crystal & space group & case & method & result & lab value \\
\hline
Pt2Pd2Mg & Immm & - & DFT-PBEsol & formation energy -0.36 eV/atom & - \\
In2TaNbO8 & P2 & +1.5% biaxial strain in (010), no Poisson relaxation & DFT (LDA) & calculated band gap 3.14 eV & - \\
MgAgAs-type TiPtGe & - & 6 GPa & DFT-r2SCAN & calculated band gap 1.13 eV & - \\
CoSn2 & I4/mcm & - & DFT-r2SCAN & volume 18.0 Å³/atom & volume 18.42 Å³/atom (diffraction) \\